First-principles data

## Hf3Ti2NbN6 (space group C2/m)
PBEsol with the coupling to phonons results
linear specific heat coefficient: 20.53 mJ/(mol K²)

## Pd5Zn2In2 intermetallic (space group P-3m1), (01-13) slab
DFT-r2SCAN results
E_vac − E_F: 4.6 eV

## W3Te4Se2 (space group C2/c)
DFT-HSE06 results
computed VBM–CBM gap: 1.5 eV

## platinum disulphide (PtS2) (space group Fd-3m)
r2SCAN+rVV10 results
total magnetic moment per atom: 0.0 μB per atom

## rhombohedral barium bismuth oxide (space group R-3)
DFT-r2SCAN results
average volume per atom: 17 Å³ per atom
lab value: volume 16.52 Å³/atom (diffraction)

## KAsP2O7 (space group P21/c)
DFT-r2SCAN results
average volume per atom: 16 Å³ per atom

## argentic oxide (AgO) (space group C2/c)
DFT-PBEsol results
formation energy: -0.1 eV atom⁻¹
lab value: Ag2O2 (P21/c): formation enthalpy -5.8 kcal/mol, or -0.0629 eV/atom (298 K)

## gallium monophosphide (GaP) (space group P6_3mc)
DFT-HSE06 results
computed smallest valence-to-conduction band separation at the same k-point: 2.42 eV
computed E_g^SOC: 2.20 eV
lab value: GaP (zincblende, F-43m): smallest direct gap 2.8 eV (Γ15v to Γ1c), band gap 2.25 eV (indirect)

## La3InPo6 (space group Cmc2_1), temperature: 900, bands: hse06, carriers: holes, doping: 19
strained cells' stresses (r2SCAN) results
longitudinal elastic constant c_l (input to AMSET): 53 GPa

## barium lead aluminum oxide (BaPbAl4O8) (space group P2_1)
DFT-r2SCAN results
density ρ: 4.75 g/cm³
energy above the convex hull of competing phases: 25 meV per atom
cohesive energy: 6.00 eV atom⁻¹

## sodium silver aluminum telluride (Na4AgAlTe4) (space group Pbca)
r2SCAN+rVV10 results
total magnetic moment per atom: 0.0 μB per atom

## kesterite-type Ag2ZnGeS4
perturbation theory (r2SCAN) results
clamped-ion permittivity ε_∞ used for AMSET transport calculations: 6.5